Ge$_{2}$SSe, 2D sheet, +1% biaxial strain in its plane; PBEsol; EA: 3.42 eV
MoW$_{3}$Se$_{6}$Te$_{2}$, 2D sheet, +1% uniaxial strain in its plane, at right angles to a shortest lattice vector; HSE06@PBE (remark: doubtful); EA: 3.08 eV
Ta$_{3}$SbO$_{10}$ [P4mm]; PBE+U; theoretical bandgap: 1.29 eV
Ga5AlN6 [P31m], +4.5% biaxial strain in the (0001) plane; PET-OMat-S (machine-learned potential); average volume per atom: 12.4 Å³ per atom
PbSiGe$_{2}$ [P3m1]; optB88-vdW; average DOS within approximately ±0.4 eV of the Fermi level: 0.177 states/eV per atom
S [R$\bar{3}$m]; PBE+D3(BJ); D$_{calc}$: 3.240 g/cc; mean nearest-neighbour (NN) spacing: 2.543 Å; a: 3.567 Å; cell length c: 4.474 Å; smallest separation between any sulfur atom and another atom: 2.543 Å [lab value: S (octahedral (orthorhombic), Fddd): density 2.07 g/cm³ (273 K)]
TiSnS4 [Imma], -1.5% biaxial strain in the (001) plane; PBEsol; strain energy per atom: 2.306 meV atom⁻¹; direction-averaged in-plane stress σ$_{ip}$ (positive for tension): -1.190 GPa
Sr2SnZrO6 [I4/m]; rigid-ion Morse (force field) (remark: without LO-TO splitting); top zone-centre optical mode: 903 1/cm
molybdenum telluride (MoTe$_{2}$), 2D sheet, +1% biaxial strain in its plane; WC; theoretical bandgap: 1.18 eV
GaAlNAs [Pmm2], on the lattice of GaAlNP; WC; average DOS within approximately ±0.2 eV of the Fermi level: 0.143 states/eV per atom
Li$_{2}$TaPO$_{6}$ [P4/m]; PBEsol; theoretical smallest direct gap: 2.700 eV
hafnium tungsten oxide (HfWO$_{5}$) [Pmn2$_{1}$]; HSE06@PBE; theoretical bandgap: 2.29 eV
Cd2ZnSSe2 [Cm], +2% biaxial strain in the (100) plane; SevenNet-0 (machine-learned potential); average volume per atom: 26.9 Å³ per atom
Pb$_{2}$SeTe [P4/mmm], P2/m order with 67% unlike pairs; PET-MAD-S 1.6 (machine-learned potential); average volume per atom: 32.5 Å³ per atom
yttrium bismuth telluride (YBiTe$_{3}$) [R3m], +1.6% biaxial strain in the (0001) plane; HSE06@PBE; theoretical smallest direct gap: 1.124 eV
hafnium zirconium oxide (HfZrO$_{4}$) [P$\bar{4}$m2], +0.8% biaxial strain in the (001) plane; HSE06@PBE; theoretical bandgap: 6.13 eV
CuScSiO$_{4}$ [I2$_{1}$2$_{1}$2$_{1}$], at 3 GPa; MACE-MPA-0 (machine-learned potential); average volume per atom: 11.8 Å³ per atom
Cu$_{2}$WS$_{2}$Se$_{2}$ [Fmm2], -0.8% uniaxial strain along [010]; PBE+D3(BJ); a: 7.647 Å; lattice constant b: 7.752 Å; cell length c: 10.19 Å; D$_{calc}$: 5.859 g/cc; mean nearest-neighbour (NN) spacing: 2.298 Å; d$_{min}$(Se–first shell): 2.374 Å
Sc$_{3}$BN$_{4}$ [Pm], at 9 GPa; MACE-MPA-0 (machine-learned potential); average volume per atom: 11.5 Å³ per atom
WMo$_{3}$S$_{6}$Se$_{2}$ [Pm], +1% uniaxial strain along [010], other dimensions held; GW (G₀W₀@PBE); theoretical bandgap: 1.25 eV
RbYCdN2 [P222]; PET-MAD-S 1.6 (machine-learned potential); energy relative to the P$\bar{4}$m2 ordering: 105.0 meV atom⁻¹
Cs6OBr4 [R-3c]; MACE-MPA-0 (machine-learned potential); ΔH$_{f}$: -1.71 eV per atom
strontium yttrium gallium oxide (SrYGaO$_{4}$) [I4mm], at 16 GPa; LDA (remark: doubtful: the pseudopotential, basis or grid may have caused an error); theoretical bandgap: 3.74 eV
W$_{2}$S$_{3}$Se [P3m1]; PBE+D3(BJ); average volume per atom: 18.0 Å³ per atom
intermetallic LiPdAl$_{2}$ [Fm$\bar{3}$m]; PBEsol; lowest optical phonon frequency at Γ (imaginary shown as negative): 199.5 1/cm
In$_{2}$CS [R3m]; r2SCAN+SOC (remark: doubtful: the gap is so narrow that the bands may be crossed or inverted); theoretical smallest direct gap: 0.018 eV
B2 ScRu [Pm-3m], +3% uniaxial strain along [110]; PBEsol; average volume per atom: 16.1 Å³ per atom [lab value: unstrained ScRu (Pm-3m): volume 16.43 Å³/atom (diffraction)]
iron bismuth chloride (Fe$_{2}$BiCl), 2D sheet; PBEsol; magnetization M: 1.28 μ_B/atom
Ge$_{11}$Sn [P3m1]; MACE-MPA-0 (machine-learned potential); elastic stiffness c44: 32.16 GPa; Hill-averaged Poisson ratio: 0.276; empirical Vickers hardness estimate: 5.511 GPa; aggregate compressional wave velocity V$_{P}$: 4.751 km s⁻¹; transverse wave speed c$_{T}$ in a polycrystalline solid: 2.642 km s⁻¹; Debye temperature (elastic): 302.5 K
Li2ZnNbO4 [No. 187], lattice fixed to that of Li2ZnVO4; r²SCAN (remark: doubtful); average DOS within approximately ±0.2 eV of the Fermi level: 0.046 states/eV per atom
cadmium lithium germanide (Cd$_{2}$LiGe) [F$\bar{4}$3m]; r2SCAN+D3(BJ); average DOS within approximately ±0.2 eV of the Fermi level: 0.347 states/eV per atom; mean magnitude of the group velocity on the Fermi surface: 10.04 10⁵ m/s
tetragonal PbTiO$_{3}$ [P4mm], -3.6% biaxial strain in the (001) plane; PBEsol; static k value: 32.6 [lab value: unstrained PbTiO3 (tetragonal perovskite, P4mm): static permittivity 200 (298 K)]